Computed values

Cd5Hg2Te7 (space group R3m) was studied in GGA-PBEsol, where its volume per atom equals 34.3 Å³/atom.

Pt4 Sc5 Sn1 (space group P4/mmm, no. 123) (+0.8% uniaxial strain along [100]) was studied in MACE-MPA-0 (machine-learned potential), where its total energy per atom referenced to zero strain equals 0.217 meV/atom and its applied uniaxial stress (σ > 0 for tension) equals 0.467 GPa.

ordered AgInS0.5Te1.5 (space group C2, no. 5) (at 3 GPa) was studied in GGA-PBEsol, where its electron band mass equals 0.07 mₑ.

Pb2IrBiO6 (space group R-3) was studied in HSE (remark: doubtful: a missing or small moment may come from starting with too little spin, or none), where its calculated E_gap equals 0.00 eV.

Within r²SCAN, ordered Mg0.25Cd0.25Hg0.5Se (space group P3m1, no. 156) (P3m1 order with 30% unlike pairs) is found to have a heat of formation of -0.67 eV/atom.

Within LDA, C6H13ClN2 (space group Cmc21) (at 3 GPa) is found to have a volume per atom of 6.5 Å³/atom. Measurements on C6H13ClN2 (Cmc21) at ambient pressure find a volume of 8.63 Å³/atom (295 K, diffraction).

Within MS2, Al1 Au1 (space group P213, no. 198) is found to have an average DOS within approximately ±0.2 eV of the Fermi level of 0.191 states/eV per atom.

LuAgMo2O8 (space group P-3m1) (at 10 GPa) was studied in GGA-PBEsol, where its electron band mass equals 1.54 mₑ.

Pd5Bi (space group Cmme) (+2.25% uniaxial strain along [100]) was studied in GGA-PBEsol, where its volume per atom equals 16.1 Å³/atom.

Cl3 F1 (space group Cmc21, no. 36) was studied in HSE06+D3, where its volume per atom equals 28.6 Å³/atom.

Within r²SCANh, Br4 Cl2 Lu1 Y1 (space group C2, no. 5) (-0.75% biaxial strain in the (001) plane) is found to have a calculated E_gap of 5.28 eV.

Within HSE, Be2ZnSe3 (space group Cc) is found to have a volume per atom of 18.9 Å³/atom.

Within HSE, ordered Cu2Zn0.5Cd0.5GeSSe3 (space group Cm, no. 8) is found to have a calculated E_gap of 1.08 eV.

Within PET-OMAD-S (machine-learned potential), In5 S3 Sb3 (space group Pmm2, no. 25) is found to have a volume per atom of 32.7 Å³/atom.

Within HSE12, a sheet of Cl2 Nb1 Se2 (+2% uniaxial strain in its plane, at right angles to a shortest lattice vector, other dimensions held) is found to have a calculated Eg (direct) of 2.413 eV and a hole conductivity effective mass (directional harmonic mean) of 7.029 mₑ.

Within EAM (force field), Heusler TiCo2Al (+3% uniaxial strain along [001]) is found to have a total energy per atom referenced to zero strain of -1.134 meV/atom and an applied uniaxial stress (σ > 0 for tension) of -0.971 GPa.

Within GGA-PBEsol, F6 Mo1 Pb1 (space group R-3, no. 148) is found to have a cell parameter a of 5.808 angstrom, a unit-cell edge length c of 15.34 angstrom, a volumetric mass density of 4.638 g/cm³ and a ⟨dNN⟩ of 2.016 angstrom.

Within rev-vdW-DF2, In3GaTeSe3 (space group Cm) is found to have a volume per atom of 30.0 Å³/atom.

Within r²SCAN+D3(BJ), Pt2 S8 Sn1 V1 (space group P3m1, no. 156) is found to have a cell parameter a of 3.527 angstrom, a unit-cell edge length c of 21.64 angstrom, a volumetric mass density of 5.813 g/cm³ and a ⟨dNN⟩ of 2.428 angstrom.

Within GGA-PBEsol, Ir3Co2 (space group Cmmm) is found to have a magnetic moment of 0.69 μ_B/atom.

B1 In4 P4 Sb1 (space group Imm2, no. 44) was studied in GAM, where its heat of formation equals 0.25 eV/atom.

Within HSE, Co2 Nb1 (space group P63/mmc, no. 194) (-1% uniaxial strain along [0001]) is found to have an average DOS within approximately ±0.4 eV of the Fermi level of 0.451 states/eV per atom, a spin polarization ratio near the Fermi energy of 6.67 % and a highest spin moment of any atom of 2.196 μB.

Within MACE-MPA-0 (machine-learned potential), In1 Sb1 Te2 (space group P4/mmm, no. 123) is found to have a polycrystalline shear modulus in the Voigt-Reuss-Hill approximation of 14.10 GPa, an E_VRH of 37.27 GPa, a c11 of 52.13 GPa, a c12 of 38.50 GPa, a c13 of 13.01 GPa and a c33 of 79.42 GPa.

Within rVV10, C3H5N5 (space group P21/c, no. 14) (at 4 GPa) (remark: without LO-TO splitting) is found to have a highest-frequency Γ mode without LO–TO splitting of 3135 1/cm.